Calculated properties

When Sn3In3Pd4 (P2/m, #10) is calculated with PET-OMat-S (machine-learned potential), the volume per atom is 21.2 Å3/atom.
We ran DFT (PBEsol) on Tb2Ba3O5Cl2 (I4/mmm, #139) and found that its volume per atom is 19.9 Å3/atom.
We ran DFT (PBEsol) on BaSrRhGe (R3m) (-3% biaxial strain in the (0001) plane) and found that its volume per atom is 32.4 Å3/atom.
We ran DFT-LDA on Zn2SrO3 (Immm, #71) and found that its volume per atom is 11.8 Å3/atom.
When Sb2Se2Te (R-3m) (at 1 GPa) is calculated with r²SCAN+D3(BJ), the volume per atom is 28.0 Å3/atom. Experimentally, Sb2Se2Te (R3m) at ambient pressure has a volume of 28.79 Å³/atom (diffraction).
We ran DFT (PBEsol) on ZrFeMnGe2 (I-4m2, #119) (under 3 GPa pressure) and found that its volume per atom is 14.6 Å3/atom.
When In3AlP3As (Pm) is calculated with r2SCAN meta-GGA, the volume per atom is 24.9 Å3/atom.
We ran DFT-LDA on Pt7In (Fm-3m) and found that its volume per atom is 15.1 Å3/atom.
We ran r²SCAN+rVV10 on Mn5Ge (P-62m, #189) and found that its volume per atom is 10.8 Å3/atom.
We ran DFT (PBEsol) on In2SSe2 (I41md, #109) (under 2 GPa pressure) and found that its volume per atom is 30.1 Å3/atom.
We ran rVV10 on C5Cl3MnO5Sn (P21/c, #14) (under biaxial strain of -2% in the (001) plane) and found that its volume per atom is 18.7 Å3/atom. In experiments on unstrained C5Cl3MnO5Sn (P21/c), the volume is 20.69 Å³/atom (diffraction).
We ran SOGGA on Zn2Ni2PtIrTi2 (P-4m2, #115) and found that its volume per atom is 13.2 Å3/atom.
When elpasolite InNaCs2F6 is calculated with TPSS, the volume per atom is 18.3 Å3/atom. Measurements on it find a volume of 17.65 Å³/atom (diffraction).
When In3Sc3Sb2S4 (P-1, #2) is calculated with PET-OMat-S (machine-learned potential), the volume per atom is 24.9 Å3/atom.
When TaPbNO2 (P4/mmm, #123) is calculated with SCAN, the volume per atom is 13.2 Å3/atom.
When Zn4PbS3Se2 (Imm2, #44) is calculated with r²SCAN+rVV10, the volume per atom is 23.1 Å3/atom.
We ran MACE-MPA-0+D3(BJ) (machine-learned potential) on CH3Cl3Sn (Pnma, #62) (under 2 GPa pressure) and found that its volume per atom is 17.4 Å3/atom. In the lab, CH3Cl3Sn (Pnma) at ambient pressure shows a volume of 20.38 Å³/atom (293 K, diffraction).
When SrIrIn2 (Cmcm) is calculated with PET-MAD-S 1.6 (machine-learned potential), the volume per atom is 24.3 Å3/atom.
We ran BEEF-vdW on PtLaMg2 (Cmcm, #63) and found that its volume per atom is 24.0 Å3/atom.
When KSbI4 (C2/m) (+1.5% biaxial strain in the (100) plane) is calculated with HSE06+D3, the volume per atom is 45.0 Å3/atom.
When stannic selenide (R-3m, #166) (+2% uniaxial strain parallel to [11-20]) is calculated with r²SCAN+D3(BJ), the volume per atom is 27.0 Å3/atom. Experiment gives unstrained SnSe2 (P-3m1) a volume of 25.64 Å³/atom (diffraction).
We ran GFN1-xTB (tight binding) on ordered Sb0.5P0.5As2Al2 (Imm2, #44) (under 2 GPa pressure) and found that its volume per atom is 22.3 Å3/atom.
When Zn4Sr3Si2 (C2/m, #12) (under biaxial strain of +0.75% in the (001) plane) is calculated with SevenNet-0 (machine-learned potential), the volume per atom is 25.2 Å3/atom.
When In2MgSiN4 (I-42m, #121) is calculated with BLYP, the volume per atom is 13.9 Å3/atom.
When B6PBi3Sb2 (P3m1, #156) (+2.4% uniaxial strain parallel to [1-100]) is calculated with HSE06 hybrid DFT, the volume per atom is 18.2 Å3/atom.
When NiLaO3 (Pm-3m, #221) is calculated with DFT (PBEsol), the volume per atom is 10.8 Å3/atom. Measurements on NiLaO3 (R-3c) find a volume of 11.25 Å³/atom (diffraction).
We ran r2SCAN meta-GGA on CuY3Se6 (P-1, #2) and found that its volume per atom is 25.3 Å3/atom.
We ran HISS on Sc4AgNi2Zn (R-3m) and found that its volume per atom is 17.6 Å3/atom.
When Mo2Si (P-31m, #162) (under biaxial strain of -1.5% in the (0001) plane) is calculated with DFT (PBEsol), the volume per atom is 17.2 Å3/atom.
We ran vdW-DF3-opt1 on BiScO4 (Cmmm, #65) and found that its volume per atom is 13.0 Å3/atom.
We ran DFT (PBEsol) on CdLiRb2F6 (Fm-3m, #225) (under biaxial strain of +1% in the (001) plane) and found that its volume per atom is 15.0 Å3/atom.
We ran r²SCAN+D3(BJ) on C18H12N2Te2 (C2, #5) and found that its volume per atom is 11.3 Å3/atom.